{"formula": "orthorhombic CCsNS", "sg": "Pnma", "experiment": "formation enthalpy -50 kcal/mol, or -0.542 eV/atom (298 K, thiocyanate)", "xc": "DFT (r2SCAN)", "heat of formation [eV atom⁻¹]": -0.6}
{"formula": "tetragonal As2Na2OTi2", "sg": "I4/mmm", "xc": "rev-vdW-DF2", "mean atomic volume [Å³ per atom]": 18}
{"formula": "trigonal Nb4O15Sr5", "sg": "P-3c1", "experiment": "a = 5.666, c = 22.968 Å (293 K, diffraction)", "xc": "BLYP", "cell length a [Å]": 5.762, "cell parameter along the c axis [Å]": 23.537}
{"formula": "Ti3SiC2", "sg": "P63/mmc", "xc": "optB86b-vdW", "heat of formation [eV atom⁻¹]": -0.9}
{"formula": "monoclinic BrFeO5Te2", "sg": "P2_1/c", "experiment": "volume 16.67 Å³/atom (291 K, diffraction)", "xc": "r²SCAN0", "mean atomic volume [Å³ per atom]": 17}
{"formula": "monoclinic B3HLiNaO8Si", "sg": "P2_1/c", "experiment": "volume 9.90 Å³/atom (298 K, diffraction)", "xc": "hybrid DFT (HSE06)", "mean atomic volume [Å³ per atom]": 10}
{"formula": "alpha-CuN3", "xc": "r²SCAN+D3", "optical permittivity ε_opt": 6.25}
{"formula": "CePt2", "sg": "Fd-3m", "experiment": "a = 7.723 Å (C15 Cu2Mg type)", "xc": "hybrid DFT (HSE06)", "cell length a [Å]": 7.761}
{"formula": "orthorhombic Cl2Pb", "experiment": "band gap 4.86 eV (orthorhombic, 5 K, from n=1 and n=2 excitons, assumed hydrogenic, exciton series)", "xc": "r²SCAN0", "theoretical electronic band gap [eV]": 5.8}
{"formula": "Ca2N", "sg": "R-3m", "xc": "optB88-vdW", "heat of formation [eV atom⁻¹]": -1.0}
{"formula": "monoclinic NiO4W", "sg": "P2/c", "experiment": "a = 4.599, c = 4.907 Å (monoclinic wolframite, diffraction, on the paper's own axes)", "xc": "r²SCANh", "cell length a [Å]": 4.588, "unit-cell parameter b [Å]": 5.654, "cell parameter along the c axis [Å]": 4.892, "lattice angle β [deg]": 89.87}
{"formula": "tetragonal EuGe3Ir", "sg": "I4mm", "experiment": "saturation moment per atom 1.4 μB (single crystal, in a saturating field, high-field magnetization)", "xc": "PBE0", "magnetic moment per atom [μ_B/atom]": 1.4}